DFT results

Crystal	Space group	System	Method	Remark	Volume per atom [Å³/atom]	experimental value
TaFe₆Zn	No. 123	-	PET-OMat-S (machine-learned potential)	-	13	-
Mn₃FeSn₂F₁₂	No. 5	-	r2SCAN+rVV10	-	15	-
Zr₃Co₂Cu	No. 123	biaxial ε_∥ = +1%, (001) plane	PBEsol	-	16	-
Mg₄CuGa	No. 97	at p = 2 GPa	PET-MAD-S 1.6 (machine-learned potential)	-	18	-
MoNi₃	No. 223	-	EAM (force field)	-	13	MoNi3 (Pmmn): volume 11.90 Å³/atom (diffraction)
B₄N₂PAs	No. 8	-	PBEsol	-	9	-
Ti₂SnSSe₅	No. 8	-	rev-vdW-DF2	-	23	-
Ba₂WO₅	No. 62	biaxial ε_∥ = +0.5%, (001) plane	HSE06	-	15	-
Cd₂HfTiO₆	No. 146	-	N12	-	12	-
NiAs-type IrSn	P63/mmc	-	BEEF-vdW	-	20	volume 19.05 Å³/atom (diffraction)
Cr₂Pd₃Pt₅	No. 6	magnetic moments reversed on every other (001) plane	HSE06	-	15	-
Al8P5As3	Amm2	Amm2 order with 54% unlike pairs	HSE06	-	21	-
Hg3HfSe2Br6	P21/c	-	PET-MAD-S 1.6 (machine-learned potential)	-	31	-
Sr₄PdAu₃	No. 25	ε_[001] = +0.75%, uniaxial	PBEsol	-	28	-
ReAu3Cu	C2/c	-2% biaxial strain in the (100) plane	PBEsol	-	15	-
WCu4	I4/m	-	PET-OMat-S (machine-learned potential)	-	13	-
CaPt3B	P4mm	-	AM05	-	15	-
Mg2Ir2Ga3	C2/m	-2.4% biaxial strain in the (001) plane	r2SCAN	-	16	-
GeBr₃	No. 148	-	r2SCAN+D3(BJ)	-	35	-
U₂Cu₂In	No. 127	-	MACE-MPA-0 (machine-learned potential)	not the ground state	20	-
V₂W₄C₃N₃	No. 156	-	LDA	-	10	-
cubic cesium lead fluoride	-	-	PBEsol	-	22	volume 21.77 Å³/atom (diffraction)
Nb₄GaC₂P	No. 187	-	optPBE-vdW	-	14	-
C8H6N2O2Te4	P-1	-1% biaxial strain in the (010) plane	HSE06+D3(BJ)	-	14	-